crystal	space group	case	method	remark	result	expt.
Mn$_2$CrCo	Pmm2	-	DFT-LDA	-	cell volume per atom 10 Å^3/atom	-
Ga5P4As	I-4	-	GGA-PBEsol	-	elastic constant C$_{13}$ 57.82 GPa; elastic constant C$_{33}$ 129.4 GPa; elastic constant C$_{44}$ 64.76 GPa; Voigt-Reuss-Hill Poisson ratio ν$_{VRH}$ 0.241; empirically estimated Vickers hardness 7.708 GPa; longitudinal wave speed c$_L$ in a polycrystal 5.823 km/s	-
LaVO$_3$	Pm$\bar{3}$m	-	TPSS	not the ground state	average DOS within approximately ±0.2 eV of the Fermi level 0.629 states/eV per atom	-
Ta$_2$Nb$_2$Mo$_2$C$_3$	C2/m	+1.5% biaxial strain in the (001) plane	GGA-PBEsol	-	average DOS within approximately ±0.2 eV of the Fermi level 0.388 states/eV per atom; E(ε) − E(0) 9.281 meV per atom; ⟨σ$_∥$⟩ (tension positive) 7.759 GPa	-
cubic CsPbBr$_3$	-	+3% uniaxial strain along [110], other dimensions held	GGA-PBEsol	-	mean nearest-neighbour (NN) spacing 3.192 angstrom; min. Br–1NN distance 2.931 angstrom; longest Br–neighbour distance in the first coordination sphere 2.976 angstrom	-
SrCaZr$_2$O$_6$	Imm2	at 15 GPa	DFT-LDA	-	unit cell dimension a 5.554 angstrom; cell length b 7.763 angstrom; c 5.605 angstrom; ρ 5.582 g/cm3; mean nearest-neighbour (NN) spacing 2.078 angstrom; min. O–1NN distance 2.025 angstrom	-
CdZn3Te4	Amm2	+2.4% uniaxial strain along [001]	PET-MAD-S 1.6 (machine-learned potential)	-	E(ε) − E(0) 2.018 meV per atom; uniaxial tensile stress (negative in compression) 0.902 GPa	-
GeSi3	Pmc21	+4.5% shear strain between [001] and [100]	r²SCAN	without LO-TO splitting	top zone-centre optical mode 496 cm^-1	Si0.75Ge0.25 (diamond-type random alloy, Fd-3m): highest zone-centre phonon 502 cm⁻¹ (film, 300 K, Raman scattering)